thortveitite-type Mg2As2O7 (C2/m) / HSE06 / volume: 11.8 Å3/atom; vs lab value: volume 11.77 Å³/atom (diffraction)
monoclinic Co2BaO4 (No. 12) / r2SCAN+U / calculated energy gap: 1.34 eV